Simulation summary

ZnTe (space group P$\bar{3}$m1) by r2SCAN+rVV10 => electron mass (in the ab plane) 0.12 m_e, electron mass (along c) 3.4 m_e [expt.: ZnTe (F-43m): electron mass = 0.13 m_e, electron mass = 0.124 m_e]